Ge2C3 (R-3m) (on the lattice of Si2C3) was studied in rev-vdW-DF2, where its electronic DOS in a window of about ±0.2 eV centered on the Fermi energy equals 0.152 states/eV per atom.
tetragonal SnCuPF (P4/mmm) was studied in PBEsol (remark: without LO-TO splitting), where its highest-frequency Γ mode without LO–TO splitting equals 379 cm^-1.
monoclinic ordered Zr$_{0.5}$Ti$_{0.5}$Se$_{2}$ (P2/m) (-1.2% isotropic strain within the (100) plane) was studied in PBEsol (remark: doubtful), where its electronic DOS in a window of about ±0.2 eV centered on the Fermi energy equals 0.190 states/eV per atom.
CuFeSeTe (Pmm2) was studied in LDA (VWN), where its largest on-site spin moment equals 2.776 μ_B.
Within RPBE, a two-dimensional (2D) nanosheet of VFeI$_{6}$ is found to have a net spin moment of 0.38 μ_B/atom.
A two-dimensional (2D) nanosheet of ordered Hf$_{0.5}$Zr$_{0.25}$Ti$_{0.25}$NBr was studied in HSE06 (remark: doubtful), where its ionization energy equals 7.09 eV.
Within PBE+D3(BJ), trigonal ordered PtS$_{0.75}$Se$_{0.5}$Te$_{0.75}$ (P3m1) is found to have a mass per unit volume of 9.511 g/cm^3, an average nearest-neighbor distance ⟨d$_{NN}$⟩ of 2.572 Å, a cell parameter a of 3.605 Å, a c of 21.98 Å and a mean distance between the platinum site and the 6 closest atoms of 2.584 Å.
Within LDA, monoclinic IrPdNi₂Si₄ (Pm, monoclinic) is found to have an electronic DOS in a window of about ±0.2 eV centered on the Fermi energy of 0.242 states/eV per atom.
CoSi2 (I4/mmm) (at 4 GPa) was studied in WC, where its electronic DOS in a window of about ±0.2 eV centered on the Fermi energy equals 0.326 states/eV per atom and its average Fermi velocity equals 6.145 10⁵ m/s.
Within PBE, InGaAlN3 (Cc) (-0.8% uniaxial strain along [010]) is found to have a longest Ga–neighbour distance in the first coordination sphere of 1.983 Å and a mean transverse normal strain of 0.209 %.
Within PBE, orthorhombic InAl$_{2}$N$_{3}$ (Cmc2$_{1}$) (-1% isotropic strain within the (001) plane) is found to have an electron effective mass m* of 0.25 mₑ.
Within PBE, B6N5P (R3) (remark: doubtful: it includes the strain energy of another functional's geometry) is found to have an E$_{form}$ of -0.72 eV/atom.
Within BLYP, N-phase sodium niobate is found to have an average volume per atom of 12.8 A^3/atom. As measured, it has a volume of 11.93 Å³/atom (84 K, diffraction).
Within LDA, tetragonal ordered ZnGe$_{0.25}$Si$_{0.75}$P$_{2}$ (P$\bar{4}$) is found to have a mass per unit volume of 3.717 g/cm^3, an average nearest-neighbor distance ⟨d$_{NN}$⟩ of 2.271 Å, a cell parameter a of 5.334 Å, a c of 10.46 Å and an average first-shell bond length around the P site of 2.284 Å.
Within PBEsol, orthorhombic HgInSnO$_{4}$ (Pmc2$_{1}$) is found to have an electronic DOS in a window of about ±0.4 eV centered on the Fermi energy of 0.138 states/eV per atom.
monoclinic ordered ScTa$_{0.5}$Nb$_{0.5}$O$_{4}$ (P2) was studied in PBE, where its computed bandgap energy equals 3.66 eV.